With mBEEF, we obtain for KInH2F4 (space group I422) an electron effective mass m* of 0.96 m0. With r2SCAN meta-GGA, we obtain for SrMg2PtGe (space group No. 107) a basal-plane ρ_e-ph at 300 K of 29.82 μΩ·cm, a phonon contribution to the c-axis resistivity at 300 K of 7.770 μΩ·cm, an e-ph coupling constant of 0.285 and an electron mean free path at 300 K of 12.73 nm. Calculations on ordered Hf1.5Ti0.5CSi (space group No. 156) with HISS yield a density of electronic states g(E) within roughly 0.2 eV on either side of the Fermi level of 0.255 states/eV per atom. With DFT-LDA, we obtain for AlGa2NAs2 (space group No. 44) (+2.25% strain applied along the [100] axis) an average volume per atom of 18 Å³/atom. With r2SCAN+SOC, we obtain for tetragonal Pt2Si an average volume per atom of 15 Å³/atom. Experimentally, it has a volume of 15.49 Å³/atom (diffraction). With DFT (PBEsol), we obtain for Cs2Mg2Si2O7 (space group P-31m) (remark: doubtful) a hole effective mass (harmonic mean over directions) of 1.056 m0. Calculations on Cs2AgAuTiS4 (space group No. 21) (at 1.5 GPa) with DFT (PBEsol) yield a lowest zone-center optical phonon frequency (negative if imaginary) of 38.36 1/cm, a ⟨ε_∞⟩ of 5.950 and a directionally averaged long-wavelength refractive index of 2.439. Calculations on AlFeB2O6 (space group No. 148) with r2SCAN-L (remark: not the ground state; doubtful) yield an electron effective mass m* of 6.88 m0. Calculations on Tl3In2I5 (space group No. 12) with DFT (PBEsol) (remark: doubtful) yield a hole effective mass (harmonic mean over directions) of 0.296 m0. With PET-OMat-S (machine-learned potential), we obtain for Sn6STe5 (space group No. 164) (-3% biaxial strain parallel to (10-10)) a strain energy E_s of 9.269 meV/atom and an average in-plane stress (tensile positive) of -1.621 GPa. Calculations on LuScIn2N4 (space group No. 10) with r2SCAN meta-GGA yield a hole effective mass (harmonic mean over directions) of 0.422 m0. With r2SCAN-L, we obtain for Ag2B (space group No. 71) an average volume per atom of 15 Å³/atom. With MACE-MPA-0+D3(BJ) (machine-learned potential), we obtain for NbVO5 (space group No. 31) (remark: doubtful: the cell and its end members may not have kept one structure) a ΔE_mix vs. Pmmn V2O5 and Pmmn Nb2O5 of 12.69 meV/atom. Calculations on AgZn2InS4 (space group No. 121) with r2SCAN meta-GGA yield a lowest zone-center optical phonon frequency (negative if imaginary) of 55.61 1/cm and a κ_ph ∥ c at 300 K of 3.849 W/m-K. Calculations on Li2BaSbP (space group No. 107) with DFT (PBEsol) (remark: doubtful: the cell is unstable against strain in DFT) yield a Hill-averaged shear modulus G_H of 32.60 GPa, an isotropic Young's modulus in the Voigt–Reuss–Hill (VRH) scheme of 76.54 GPa, a c11 of 90.55 GPa, a c12 of 17.57 GPa, a c13 of 20.08 GPa and a c33 of 60.67 GPa. With LC-ωPBE, we obtain for Cs4Br3I (space group Cmmm) an incompressibility of 10 GPa. With optB88-vdW, we obtain for BaNi2Si (space group No. 59) a density of electronic states g(E) within roughly 0.2 eV on either side of the Fermi level of 0.494 states/eV per atom. Calculations on RbKNaP (space group F-43m) with DFT-LDA (remark: without LO-TO splitting) yield a highest optical phonon frequency at Γ of 165 1/cm. With DFT (PBEsol), we obtain for YNiSb (space group No. 216) (remark: without LO-TO splitting) a highest optical phonon frequency at Γ of 202 1/cm. With OFR2, we obtain for VCo2Zn (space group P4/mmm) (+4.5% shear strain between [110] and [001]) a density of electronic states g(E) within roughly 0.2 eV on either side of the Fermi level of 1.060 states/eV per atom, a Fermi velocity averaged over the Fermi surface of 1.785 10⁵ m/s, a strain energy E_s of 6.714 meV/atom and a σ_shear of 4.253 GPa. Calculations on Cs2GeCl2I2 (space group No. 139) with DFT (PBEsol) yield an incompressibility of 17 GPa. With PET-OMat-S (machine-learned potential), we obtain for ordered SnSe0.75Te0.25 (space group No. 166) an average volume per atom of 29 Å³/atom. With r2SCAN meta-GGA, we obtain for BiOF (space group No. 166) (fixed ErOF cell) a lowest zone-center optical phonon frequency (negative if imaginary) of 79.18 1/cm. Calculations on GaAlP2 (space group R3m) (at 6 GPa) with SevenNet-l3i5 (machine-learned potential) yield an average volume per atom of 19 Å³/atom. Calculations on SrPd2SiAs (space group No. 107) with r2SCAN meta-GGA yield a calculated density of 7.050 g/cm3, an average nearest-neighbor distance of 2.612 Å, a unit-cell edge length a of 4.323 Å, a c-axis length of 10.17 Å and an As-site bond length averaged over the 5 nearest neighbours of 2.585 Å. Calculations on scheelite-type LuVO4 (space group No. 88) (at 20 GPa) with DFT (PBEsol) yield an average volume per atom of 10 Å³/atom. Measurements on LuVO4 (I41/amd) at ambient pressure find a volume of 12.80 Å³/atom (298 K, diffraction). Calculations on FeGa2 (space group Pmmm) with r2SCAN meta-GGA yield a density of electronic states g(E) within roughly 0.4 eV on either side of the Fermi level of 0.363 states/eV per atom, a Hill-averaged shear modulus G_H of 63.11 GPa, an isotropic Young's modulus in the Voigt–Reuss–Hill (VRH) scheme of 158.6 GPa, a highest Γ-point phonon frequency of the simulation cell of 312.7 1/cm, a maximum local spin moment of 1.966 μB and a Poisson's ratio (Hill) of 0.256. With r2SCAN meta-GGA, we obtain for Sc2AsPO6 (space group No. 160) a lowest zone-center optical phonon frequency (negative if imaginary) of 99.12 1/cm, a ⟨ε_∞⟩ of 3.643, a directionally averaged long-wavelength refractive index of 1.909 and a n_e − n_o of -0.126. With DFT (PBEsol), we obtain for NbRh5 (space group No. 65) a lowest zone-center optical phonon frequency (negative if imaginary) of 152.6 1/cm. With DFT (PBEsol), we obtain for PdPb2 (space group I4/mcm) a density of electronic states g(E) within roughly 0.2 eV on either side of the Fermi level of 0.484 states/eV per atom. Calculations on Lu2SbTe (space group No. 160) (fixed Y2SbTe cell) with rSCAN yield a density of electronic states g(E) within roughly 0.2 eV on either side of the Fermi level of 0.574 states/eV per atom and a Fermi velocity averaged over the Fermi surface of 3.652 10⁵ m/s. Calculations on Cs2NaInH6 (space group No. 225) (at 1.5 GPa) with r2SCAN+D3(BJ)-ATM yield an average volume per atom of 16 Å³/atom.